Calculated properties

## NaAsSe$_{2}$ [R$\bar{3}$m]
r2SCAN results
remark: doubtful
directionally averaged hole effective mass (harmonic mean): 0.750 m0

## intermetallic RuNiMgGa [F$\bar{4}$3m]
PBEsol results
cell volume per atom: 13 Å³ per atom

## Ba2SH2 [P-3m1], at 8 GPa
r2SCAN results
a-axis lattice constant: 4.260 Å
unit-cell parameter c: 6.996 Å
volumetric mass density: 4.663 g/cm³
mean nearest-neighbor separation: 2.656 Å
S-site bond length averaged over the 6 nearest neighbours: 3.050 Å

## Ba4SrN2S2 [C2/m]
r2SCAN results
remark: doubtful: two programs disagree under PBEsol
unit cell dimension b: 5.061 Å

## RbO$_{3}$Br [R3m]
LDA results
formation energy: -0.8 eV atom⁻¹
experiment: formation enthalpy = -367.3 kJ/mol (298.15 K, National Bureau of Standards evaluation of thermochemical measurements)

## intermetallic Ba$_{3}$Sr [I4/mmm]
rMS-RPBEl results
density of states within about 0.2 eV of the Fermi energy: 1.746 states/eV per atom
Fermi-surface average of v$_{F}$: 1.998 10⁵ m/s

## Rb$_{2}$SCl$_{6}$ [Fm$\bar{3}$m], -0.5% uniaxial strain along [111]
B1WC results
theoretical lowest direct bandgap: 3.250 eV

## Sc$_{2}$Hf$_{3}$N$_{4}$ (scandium hafnium nitride) [P$\bar{3}$m1]
PBEsol results
C44: 91.11 GPa
Poisson's ratio (Hill): 0.262
longitudinal sound velocity v$_{l}$ (polycrystalline): 6.069 km s⁻¹
polycrystalline shear wave velocity: 3.449 km s⁻¹
elastic Debye temperature θ$_{D}$: 491.5 K

## Ba2ZrPbO6 [Fm-3m]
PBEsol results
bulk modulus K: 142 GPa

## B19 MoRh [Pmma]
r2SCAN results
a-axis lattice constant: 4.402 Å
unit cell dimension b: 2.734 Å
unit-cell parameter c: 4.812 Å
volumetric mass density: 11.40 g/cm³
mean nearest-neighbor separation: 2.696 Å
distance from molybdenum to the closest atom in its first coordination shell: 2.696 Å

## Sc2O2Te [P-3m1]
TASK results
remark: doubtful: so small a gap may close between the k-points
theoretical E$_{gap}$: 0.1 eV

## intermetallic Mg$_{2}$Pb$_{3}$ [R$\bar{3}$m], +3.6% shear strain between [0001] and [11-20]
EAM (force field) results
frequency of the lowest Γ-point optical mode (negative values denote imaginary frequencies): 20.33 cm⁻¹

## In4Al3Sb4As3 [R3m]
r2SCAN results
cell volume per atom: 30 Å³ per atom

## MoWN4 [Pmm2]
optB86b-vdW results
excess enthalpy over a mechanical mixture of P$\bar{6}$m2 MoN$_{2}$ and P$\bar{6}$m2 WN$_{2}$: -0.670 meV per atom

## intermetallic NiPtPd$_{8}$Bi$_{2}$ [C2/m], at 4.5 GPa
r2SCAN+SOC results
density of states within about 0.4 eV of the Fermi energy: 0.798 states/eV per atom

## BeZnSe$_{2}$ (beryllium zinc selenide) [P3m1], -3% uniaxial strain along [0001]
HSE06 results
theoretical lowest direct bandgap: 3.592 eV

## ZrTa3SiGe3Te4 [Cm]
rVV10 results
density of states within about 0.4 eV of the Fermi energy: 0.434 states/eV per atom
G$_{H}$: 29.25 GPa
isotropic Young's modulus in the Voigt–Reuss–Hill (VRH) scheme: 73.91 GPa
largest normal-mode wavenumber at the simulation cell's Brillouin-zone center: 330.5 cm⁻¹
excess enthalpy over a mechanical mixture of I4mm ZrTa$_{3}$Si$_{4}$Te$_{4}$ and I4mm ZrTa$_{3}$Ge$_{4}$Te$_{4}$: 3.658 meV per atom
Poisson's ratio (Hill): 0.264

## Ni2Ge [P63/mmc], +1% biaxial strain in the (11-20) plane, other dimensions held
HISS results
density of states within about 0.2 eV of the Fermi energy: 0.367 states/eV per atom
total energy per atom referenced to zero strain: 2.928 meV per atom
mean in-plane normal stress in the tension-positive convention: 4.095 GPa

## intermetallic Pd$_{2}$InAl [P4/mmm]
SevenNet-l3i5 (machine-learned potential) results
C44: 26.70 GPa
Poisson's ratio (Hill): 0.418
longitudinal sound velocity v$_{l}$ (polycrystalline): 3.895 km s⁻¹
polycrystalline shear wave velocity: 1.462 km s⁻¹
elastic Debye temperature θ$_{D}$: 193.8 K

## Y$_{2}$AsN [P4/mmm]
vdW-DF3-opt2 results
remark: without LO-TO splitting
highest phonon wavenumber at q = 0 (without LO–TO splitting): 288 cm⁻¹

## CdLa$_{3}$O (cadmium lanthanum oxide) [Pm$\bar{3}$m], +1% uniaxial strain along [110]
r2SCAN+D3(BJ) results
cell volume per atom: 26 Å³ per atom

## KLiS (potassium lithium sulfide) [P$\bar{6}$m2]
r2SCAN+D3(BJ) results
formation energy: -1.4 eV atom⁻¹

## Y$_{6}$Al$_{2}$N (yttrium aluminum nitride) [Fm$\bar{3}$m]
SCAN+rVV10 results
remark: doubtful: the average over energy may be far from the value at the Fermi level itself, and can even change the other way
density of states within about 0.2 eV of the Fermi energy: 0.782 states/eV per atom

## intermetallic TaZnNi [P6$_{3}$/mmc]
PET-OMat-S (machine-learned potential) results
remark: without LO-TO splitting
highest phonon wavenumber at q = 0 (without LO–TO splitting): 219 cm⁻¹